| Compound | Symmetry | System | Theory | Remark | Highest-frequency Γ mode without LO–TO splitting [cm-1] | observed |
|---|---|---|---|---|---|---|
| ZrSiS | P4/nmm, no. 129 | (001) plane strained biaxially by +0.5% | DFT (LDA) | without LO-TO splitting | 359 | unstrained ZrSiS (tetragonal PbFCl-type, P4/nmm): highest zone-centre phonon 347 cm⁻¹ (single crystal, 300 K, Raman spectroscopy) |
| intermetallic MnAu2 | I4/mmm, no. 139 | - | CHGNet 0.3.0 (machine-learned potential) | without LO-TO splitting | 130 | - |
| potassium lithium vanadium sulfide (K2LiVS4) | Fddd, no. 70 | - | PET-OMat-S (machine-learned potential) | without LO-TO splitting | 505 | - |
| molybdenum telluride (MoTe2) | - | two-dimensional structure, uniaxially strained in-plane by -1.6%, normal to a shortest lattice vector | CHGNet 0.3.0+D3(BJ) (machine-learned potential) | without LO-TO splitting | 246 | - |
| Ge2Si | I-4m2, no. 119 | - | DFT (r2SCAN) | without LO-TO splitting | 408 | - |
| LuF3 | P-3m1 | -1.2% uniaxial strain along [0001] | DFT (PBE) | doubtful; without LO-TO splitting | 448 | unstrained LuF3 (Pnma): highest zone-centre phonon 528 cm⁻¹ (295 K, polarized Raman) |
| cobalt platinum silicide (CoPt2Si6) | P-3m1, no. 164 | - | PET-OMat-S (machine-learned potential) | without LO-TO splitting | 384 | - |
| dhcp Co | - | - | PET-OMat-S (machine-learned potential) | without LO-TO splitting | 258 | - |
| Ag2HN | R3m, no. 160 | - | PBE+D3(BJ) | without LO-TO splitting | 3103 | - |
| iron germanide (Fe3Ge) | Pm-3m, no. 221 | - | DFT (PBEsol) | without LO-TO splitting | 287 | - |
| ordered Sn0.5Ge0.5O | P4/nmm, no. 129 | - | DFT (LDA) | without LO-TO splitting | 549 | - |
| intermetallic Ag5CuBi2 | Pm, no. 6 | - | PET-MAD-S 1.6 (machine-learned potential) | without LO-TO splitting | 138 | - |